Benchmark for FeAsO4 (Imma)

Volume. Experiment gives 13.14 Å³/atom (293 K, diffraction). Calculations give 13.34 Å³/atom with r²SCAN+U.